## CdNiSe4Sn (I-4), lattice fixed to that of CdZnSnSe4
DFT (PBEsol) results
remark: without LO-TO splitting
highest Γ-point phonon frequency: 233 cm-1

## AsBr2Ca3I (P4/mmm)
r2SCAN meta-GGA results
remark: without LO-TO splitting
highest Γ-point phonon frequency: 209 cm-1

## AgS3ScSr (Cmcm), lattice fixed to that of SrScAgSe3
DFT (PBEsol) results
remark: without LO-TO splitting
highest Γ-point phonon frequency: 284 cm-1

## FrNaHgS2 (I-4m2)
DFT (PBEsol) results
remark: without LO-TO splitting
highest Γ-point phonon frequency: 275 cm-1

## CsHTe3 (P2_1)
r2SCAN meta-GGA results
remark: without LO-TO splitting
highest Γ-point phonon frequency: 1830 cm-1

## In4GaPAs4 (Imm2)
r2SCAN meta-GGA results
remark: without LO-TO splitting
highest Γ-point phonon frequency: 318 cm-1

## hexagonal diamond silicon (P6_3/mmc)
r2SCAN meta-GGA results
remark: without LO-TO splitting
highest Γ-point phonon frequency: 514 cm-1
experimental value: highest zone-centre phonon 516 cm⁻¹ (4-layer polytype, powder, Raman at room temperature)

## In2Ga5N7 (I-4m2)
r2SCAN meta-GGA results
remark: without LO-TO splitting
highest Γ-point phonon frequency: 688 cm-1

## Hf4Mg3Zr2 (P-1), at 3 GPa
r2SCAN meta-GGA results
remark: without LO-TO splitting
highest Γ-point phonon frequency: 265 cm-1

## CdMg4Se6Zn (P2/m)
DFT (PBEsol) results
remark: without LO-TO splitting
highest Γ-point phonon frequency: 317 cm-1

## BeSe3TeZn3 (R3m)
r2SCAN meta-GGA results
remark: without LO-TO splitting
highest Γ-point phonon frequency: 482 cm-1

## LaAgCdSb2 (P3m1), +1.5% shear strain between [11-20] and [1-100]
DFT (PBEsol) results
remark: without LO-TO splitting
highest Γ-point phonon frequency: 149 cm-1

## WPt2 (Immm)
rev-vdW-DF2 results
remark: without LO-TO splitting
highest Γ-point phonon frequency: 189 cm-1

## Ag3As2AuCsRb (Cm), lattice fixed to that of RbCsAg3AuP2
DFT (PBEsol) results
remark: without LO-TO splitting
highest Γ-point phonon frequency: 371 cm-1

## LiNaS4V2 (P-3m1), lattice fixed to that of NaLiTa2S4
PET-OMAD-S (machine-learned potential) results
remark: without LO-TO splitting
highest Γ-point phonon frequency: 416 cm-1

## In2Lu2S (R-3m), lattice fixed to that of Sc2In2S
SevenNet-l3i5 (machine-learned potential) results
remark: without LO-TO splitting
highest Γ-point phonon frequency: 300 cm-1

## Sn3S5Se (P31m)
PET-OMAD-S+D3(BJ) (machine-learned potential) results
remark: without LO-TO splitting
highest Γ-point phonon frequency: 325 cm-1

## CdCsNaSe2 (I-4m2)
DFT (PBEsol) results
remark: without LO-TO splitting
highest Γ-point phonon frequency: 240 cm-1

## O8Se2SnTl2 (R-3m)
DFT (PBEsol) results
remark: without LO-TO splitting
highest Γ-point phonon frequency: 852 cm-1

## zinc-blende HgSe (F-43m), -0.5% uniaxial strain along [111]
N12 results
remark: without LO-TO splitting
highest Γ-point phonon frequency: 118 cm-1
experimental value: unstrained HgSe (F-43m): highest zone-centre phonon 133 cm⁻¹ (90 K, Raman scattering)

## CsH2NaPd (I4mm)
DFT (PBEsol) results
remark: without LO-TO splitting
highest Γ-point phonon frequency: 1764 cm-1

## BiCrO4 (C2/c)
r2SCAN meta-GGA results
remark: without LO-TO splitting
highest Γ-point phonon frequency: 793 cm-1

## CdMgS5Zn3 (R3m), (0001)-plane biaxial strain: +2%, cell clamped out of plane
DFT (PBEsol) results
remark: without LO-TO splitting
highest Γ-point phonon frequency: 373 cm-1

## H5Rb2Y (I4mm)
HSE06 hybrid DFT results
remark: without LO-TO splitting
highest Γ-point phonon frequency: 1335 cm-1

## VCrPt4 (Pmmm), -3% uniaxial strain along [010]
r2SCAN meta-GGA results
remark: doubtful; without LO-TO splitting
highest Γ-point phonon frequency: 247 cm-1

## CsBaN3O6 (R3), on the lattice of CsCaN3O6
DFT (PBEsol) results
remark: without LO-TO splitting
highest Γ-point phonon frequency: 1371 cm-1

## Ga3NPSb (P3m1), +0.75% shear, axes [0001] and [11-20]
DFT (PBEsol) results
remark: without LO-TO splitting
highest Γ-point phonon frequency: 558 cm-1

## C4GeSi4Sn (P3m1)
r2SCAN meta-GGA results
remark: without LO-TO splitting
highest Γ-point phonon frequency: 868 cm-1

## 3R-WS2 (R3m), +4.5% biaxial strain in the (0001) plane
r2SCAN+D3(BJ) results
remark: without LO-TO splitting
highest Γ-point phonon frequency: 422 cm-1
experimental value: unstrained WS2 (P63/mmc): highest zone-centre phonon 438.3 cm⁻¹ (powder, 300 K, infrared reflectance)

## CdMgTe4Zn2 (P3m1)
PET-OMat-S+D3(BJ) (machine-learned potential) results
remark: without LO-TO splitting
highest Γ-point phonon frequency: 282 cm-1

## ZrSi2-type hafnium digermanide, (001) biaxial strain, ε = +0.75%
DFT (PBEsol) results
remark: without LO-TO splitting
highest Γ-point phonon frequency: 239 cm-1

## CaPdH6 (R-3m)
PET-MAD-S 1.6 (machine-learned potential) results
remark: without LO-TO splitting
highest Γ-point phonon frequency: 2097 cm-1